First-principles data

At the r²SCAN level, tetragonal MnTh₂N₄ (I4/mmm) shows a sizes of spin moments (with spin-orbit coupling, Mn) of 2.28 μB. According to r²SCAN, rhombohedral La₃Ni₂Al₇ (R-3m) has a mean interband ε2 from 800 to 2500 nm of 36. At the r²SCAN level, MgNbNi4 (F-43m) shows a plasma frequency of 3.22 eV, a rms Fermi velocity of 2.49 ×10⁵ m/s, a resistivity times mean free path of 12.4 ×10⁻¹⁶ Ω m² and a spin polarisation of current of 26 %. According to r²SCAN, monoclinic TiV₄Fe (C2/m) has an electrons per atom (filled shells, Ti 3d) of 2.9, a band centre from the Fermi level (filled shells, Ti 3d) of -1.66 eV, an electrons per atom (filled shells, V 3d) of 4.0, a band centre from the Fermi level (filled shells, V 3d) of -1.41 eV, an electrons per atom (filled shells, Fe 3d) of 6.8 and a band centre from the Fermi level (filled shells, Fe 3d) of -2.36 eV. According to r²SCAN, orthorhombic La₅IrIn₂ (Pbam) has a mean Bader charge (La) of 1.15 e, a mean Bader charge (Ir) of -2.26 e and a mean Bader charge (In) of -1.75 e. According to r2SCAN+rVV10, rhombohedral vanadium diselenide (R3m) has a hole mass (in the ab plane) of 1.7 m_e and a hole mass (along c) of 1.6 m_e. At the r²SCAN level, HfZrV4 (F222) shows a log moment slope with log volume of 3.50 and a hydrostatic bulk modulus of 112 GPa. At the r²SCAN level, Ni2In-type calcium hydride shows a field gradient Vzz (Ca) of 3.83 ×10²¹ V/m², a field gradient's asymmetry (Ca) of 0.00, a quadrupole coupling size (Ca) of 3.78 MHz and a highest NQR line (Ca) of 0.809 MHz. Experiment gives CaH2 (Pnma) a field gradient asymmetry of 0.7 (for Ca, give or take 0.2, by solid-state nuclear magnetic resonance, on a powder) and a quadrupole coupling of 1.2 MHz (for Ca, give or take 0.1, for ⁴³Ca, by solid-state nuclear magnetic resonance, on a powder). According to HSE, Cs2LiVS4 (Fddd) has a theoretical band gap of 2.6 eV. According to r²SCAN, tetragonal Sc₂GaGe₂ (P4/mbm) has a resistivity times mean free path along worst axis of 18.3 ×10⁻¹⁶ Ω m². At the r2SCAN+rVV10 level, tetragonal AuIn₂Se₄ (I-4) shows an absorption of a small sphere in water (400 to 700 nm) of 6.6 μm²/μm³ and an absorption of a small sphere in water (700 to 1350 nm) of 12 μm²/μm³. At the r²SCAN level, monoclinic Zr₂Mn₃Al (C2/m) shows a largest spin moment within a sphere of 3.43 μB. At the HSE level, trigonal SrEuCd₂Sn₂ (P3m1) shows a theoretical band gap of 0.0 eV. At the r²SCAN level, Y5NpN6 (C2/m) shows a magnetic moment of 0.0 μB/atom. At the r2SCAN+U level, monoclinic PrFeGe₂O₇ (P2₁/c) shows an elastic constant (C11) of 186 GPa, an elastic constant (C12) of 82.9 GPa, an elastic constant (C13) of 104 GPa, an elastic constant (C22) of 289 GPa, an elastic constant (C23) of 105 GPa and an elastic constant (C33) of 226 GPa. At the r²SCAN level, orthorhombic TiZnSn (Cmmm) (remark: metallic, and in good metals electrons carry most of the heat) shows a bulk over shear modulus of 2.05, a longitudinal sound speed of 4.79 km/s, a transverse sound speed of 2.60 km/s, a mean sound speed of 2.90 km/s, a Debye temperature of 332 K and a minimum lattice thermal conductivity of 0.82 W/(m K).